Compound; Space group; System; Functional; Remark; Result; experimental value
Ca2AlNbO6; R3; -; HSE06; -; calculated minimum direct band gap 5.47 eV; -
PbTiO4; Cmm2, no. 35; -; r²SCAN+rVV10; -; "density 7.26 g/cc; E_coh per atom 5.39 eV/atom"; -
ScNb3O6; P63/mcm, no. 193; -; r²SCAN; -; average volume per atom 11.9 A^3/atom; -
CuAlSn2As4; I-42m, no. 121; (111)-oriented surface; r²SCAN; -; specific surface energy 0.79 J/m2; -
CuSb31O48; P1, no. 1; -; r²SCANh; -; formation energy -1.35 eV/atom; -
ScSiS3; C2/m, no. 12; -; r²SCAN; -; formation energy -1.39 eV/atom; -
La7Al8ThO24; R32, no. 155; (21-31)-oriented surface; r²SCAN; -; specific surface energy 1.57 J/m2; -
Hf8O15F2; P-1, no. 2; -; r²SCAN; -; average volume per atom 11.6 A^3/atom; -
Mg3Si2Se6; P-31c, no. 163; -; HSE06; -; calculated E_gap 3.19 eV; -
Rb4Sr4BiV3O16; P-1, no. 2; -; r²SCAN; -; total magnetic moment per atom 0.00 μB/atom; -
Cu15Zn8InSi8Te16S16; P1, no. 1; -; r²SCANh; -; average volume per atom 22.3 A^3/atom; -
LiIr; P63/mmc; face: (0 0 1); r²SCAN+rVV10; -; "mean surface energy of the equilibrium morphology 1.93 J/m2; dominant facet family's share of the equilibrium crystal shape (ECS) area 34 %; equilibrium morphology flatness 1.21; elongation of the equilibrium morphology 1; sphericity of the equilibrium crystal shape 0.95; formation energy of a 5 nm nanoparticle -0.001 eV/atom"; -
Cm2MoO6; C2/c, no. 15; -; r²SCAN+U; -; "shear modulus μ 50 GPa; elastic modulus 130 GPa"; -
NiPt2Hg2; I4/mmm, no. 139; -; r²SCAN; -; formation energy 0.01 eV/atom; -
La14Zn10O31; Pm, no. 6; -; r²SCAN+U; -; formation energy -2.95 eV/atom; -
CoNi3Pt2; C2/m, no. 12; -; r²SCAN; -; "maximum local moment m_max 2.09 μB; J_s 0.77 T; abs(P(E_F)) 55 %; lowest energy among non-FM spin configurations, referenced to FM 22.9 meV per magnetic atom"; -
Ta3Pt2; I4/mmm, no. 139; (110)-oriented surface; r²SCAN; -; vacuum work function 4.77 eV; -
KSr2YTe4; Cmmm, no. 65; neutral missing Te atom (V_Te), Te-rich; r²SCAN+rVV10; -; formation energy 4.59 eV; -
K2PtSiTe4; I4/mcm, no. 140; -; r²SCAN+rVV10; -; formation energy -0.68 eV/atom; -
MnFeTi2O6; P1, no. 1; face: (0 1 -1); r²SCAN+U; -; "OER overpotential 0.80 V; ΔG_O* − ΔG_OH* 2.03 eV; Gibbs free energy of OH adsorption 0.89 eV"; -
SrBON; R3c; -; HSE06; -; average volume per atom 12.9 A^3/atom; SrBON (P21/c): volume 12.76 Å³/atom (diffraction)
Cu6Ga2Al; P-62m, no. 189; -; PBEsol; -; "density 8.14 g/cc; DOS at E_F 0.25 per eV per atom"; -
Na2MoTe4O12; C2/c; -; the study of doping limits (r²SCAN, against HSE06's band edges); -; "n-type Fermi-level limit below E_C 0.92 eV; p-type doping limit relative to the valence band maximum 1.31 eV"; -
MgIn4; I4/mmm, no. 139; -; r²SCAN+rVV10; -; total magnetic moment per atom 0.00 μB/atom; -
LuYAl2O6; Ibca; -; r²SCAN; -; average volume per atom 11.5 A^3/atom; -
Bi5CuMo4O20; C2/c, no. 15; -; r²SCAN; -; "density 6.67 g/cc; energy relative to competing phases 51 meV per atom; E_coh per atom 4.86 eV/atom"; -
Hg17Te2; P-3m1; -; r²SCAN+rVV10; -; total magnetic moment per atom 0.00 μB/atom; -
CoZn3; Pm-3m, no. 221; (111)-oriented surface; r²SCAN+rVV10; -; vacuum work function 4.58 eV; -
SmCo2RuB2; Cmmm, no. 65; (221)-oriented surface; r²SCAN; -; specific surface energy 2.18 J/m2; -
lanthanum lutetium oxide; R-3, no. 148; -; HSE06; -; average volume per atom 16.1 A^3/atom; -
HfSe2S; P21/m, no. 11; (10-3)-oriented surface; r²SCAN+rVV10; perhaps lowered by a distortion; specific surface energy 0.28 J/m2; -
CsAlTe2; I4/mcm, no. 140; -; r²SCAN+rVV10; -; "density 4.72 g/cc; energy relative to competing phases 20 meV per atom; E_coh per atom 3.36 eV/atom"; -